First-principles data

| formula | space group | case | theory | remark | result | measured |
|---|---|---|---|---|---|---|
| ordered Cd0.125Zn0.875O | P3m1 | -1% biaxial strain in the (11-20) plane | MACE-MPA-0 (machine-learned potential) | - | volume 12.8 Å³/atom | - |
| Cd6TiO8 | Fm-3m | - | LC-ωPBE | - | calculated band gap 6.87 eV | - |
| PuI3 | - | sheet | LDA+U+SOC | - | largest spin moment on one atom 4.599 μB; largest orbital moment on one atom, in size 4.125 μB | - |
| ordered In0.6Al0.4Sb0.6As0.4 | Cm | at 0.5 GPa | HSE06 | - | calculated smallest direct gap 0.861 eV | - |
| MgNi4Ga3 | R-3m | at 2 GPa | r2SCAN | - | volume 12.1 Å³/atom | - |
| InYSe2 | Cccm | - | WC | doubtful: it includes the strain energy of another functional's geometry | energy of formation -1.16 eV/atom | - |
| MoS2 | P-6m2 | +3% biaxial strain in the (0001) plane | r²SCAN+D3(BJ) | - | energy relative to the unstrained cell 26.95 meV/atom; mean in-plane stress, positive in tension 7.647 GPa | - |
| TiReSe2Te2 | C2/m | - | r²SCAN+D3(BJ) | - | density of states within about 0.4 eV of the Fermi level 0.372 states/eV per atom | - |
| Eu2Pd2Ag | C2/c | - | PBEsol | - | density of states within about 0.2 eV of the Fermi level 2.938 states/eV per atom; spin polarisation near the Fermi level 89.27 %; shear modulus (Hill average) 24.45 GPa; Young's modulus (Hill average) 65.77 GPa; largest spin moment on one atom 6.764 μB; Poisson's ratio (Hill average) 0.345 | - |
| Y3Fe3Sn | Cmcm | - | PBEsol+DMFT | - | largest lasting moment of a d shell in the paramagnet 0.715 μB; largest instantaneous moment of a d shell 1.914 μB; mass enhancement of the quasiparticles 1.707 | - |
| Cr3Pd | Pm-3n | - | TM | - | volume 12.2 Å³/atom | - |
| Nd2Co2Al | Immm | - | PBEsol | doubtful | longest distance from Co to its first shell of neighbours 2.924 Å | - |
| Au6NiBi | P4/mmm | on the lattice of Pd6NiBi | HSE06 | - | bulk modulus 259 GPa | - |
| CrSiTe3 | R-3 | - | LDA | - | net moment 0.60 μB/atom | saturation moment per atom 0.6 μB (layered van der Waals honeycomb, single crystal, 2 K, isothermal magnetization) |
| ordered Al0.2Ga0.8P0.2As0.8 | R3m | - | r2SCAN | - | calculated band gap 1.31 eV | - |
| Au2CdGeSe2Te2 | Fmm2 | on the lattice of Ag2CdGeSe2Te2 | r2SCAN | - | density of states within about 0.2 eV of the Fermi level 0.079 states/eV per atom | - |